Simulation summary

Ni3Sb (space group Pm-3m); SevenNet-0 (machine-learned potential); cell volume per atom 12.9 Å^3/atom [experiment: Ni3Sb (Pmmn): volume 13.02 Å³/atom (diffraction)]
ordered Hf$_{0.25}$Zr$_{0.75}$O$_{2}$ (space group I$\bar{4}$2m, tetragonal); DFT-r2SCAN; cell volume per atom 11.2 Å^3/atom
BiSrRbBr$_{6}$ (space group P312, trigonal); DFT-r2SCAN; cell volume per atom 41.8 Å^3/atom
Sn$_{2}$VSe$_{4}$Te$_{2}$ (space group C2/m, monoclinic); rVV10 (remark: not the ground state); cell volume per atom 27.3 Å^3/atom
RbScGeCl6 (space group P312); MACE-MPA-0 (machine-learned potential); cell volume per atom 33.0 Å^3/atom
WC-type MoP, (11$\bar{2}$0) biaxial strain, ε = -1%; BLYP; cell volume per atom 15.1 Å^3/atom [experiment: unstrained MoP (P-6m2): volume 14.35 Å³/atom (diffraction)]
InScS$_{2}$ (space group R$\bar{3}$m, rhombohedral), (0001) biaxial strain, ε = -1.5%; DFT-r2SCAN; cell volume per atom 22.2 Å^3/atom
ordered Mg$_{0.5}$Zn$_{0.5}$O (space group Pmmn, orthorhombic), (100) biaxial strain, ε = -0.75%; DFT-PBEsol; cell volume per atom 9.4 Å^3/atom
KRbO (space group F$\bar{4}$3m, cubic); DFT (LDA); cell volume per atom 21.6 Å^3/atom
wurtzite MgTe, (0001) biaxial strain, ε = +1.5%; DFT-PBEsol; cell volume per atom 33.9 Å^3/atom [experiment: unstrained MgTe (P63mc): volume 33.00 Å³/atom (diffraction)]
Zr3NbGa2N2 (space group P3m1); SevenNet-0 (machine-learned potential); cell volume per atom 16.0 Å^3/atom
InAuPd$_{4}$ (space group C2/m, monoclinic), at a pressure of 9 GPa; PET-MAD-S 1.6 (machine-learned potential); cell volume per atom 15.2 Å^3/atom
ordered Ca$_{3}$Mg$_{1.5}$Cd$_{0.5}$Al (space group I4mm, tetragonal); DFT-r2SCAN; cell volume per atom 28.6 Å^3/atom
ordered Cd$_{0.2}$Zn$_{0.8}$Te (space group P3m1, trigonal); PET-OMat-S (machine-learned potential); cell volume per atom 30.9 Å^3/atom
In$_{2}$Zn (space group I4/mcm, tetragonal); DFT (LDA); cell volume per atom 20.8 Å^3/atom
VAu$_{3}$Se$_{4}$ (space group P$\bar{4}$3m, cubic), (110) biaxial strain, ε = -0.75%; PET-MAD-S 1.6 (machine-learned potential); cell volume per atom 26.3 Å^3/atom